With GGA-PBE, we obtain for beta-Ge3N4 [P63/m, hexagonal] a lattice constant a of 8.128 Å and a lattice constant c of 3.113 Å. Measurements on Ge3N4 (P63/m) find a = 8.038, c = 3.074 Å (powder). With rev-vdW-DF2, we obtain for PbSnBr4 [C2/m] a lattice constant a of 12.87 Å, a lattice constant b of 4.377 Å, a lattice constant c of 7.580 Å, a density of 5.119 g/cm³, a mean distance to the nearest neighbour of 3.022 Å and a β of the conventional cell of 101.3 °. With GGA-PBEsol, we obtain for Hg substituting for In (next to 1 As and 3 P) in In2Ga4P5As [P1] (1 in 4) a lattice constant a of 3.888 Å, a lattice constant b of 6.577 Å, a lattice constant c of 10.51 Å, a mean distance from the doped site to its 4 nearest neighbours of 2.502 Å and a change in volume per atom of -0.679 %. Calculations on InGaAl5As7 [P1] with GGA-PBE yield a lattice constant a of 4.099 Å, a lattice constant b of 9.160 Å and a lattice constant c of 10.04 Å.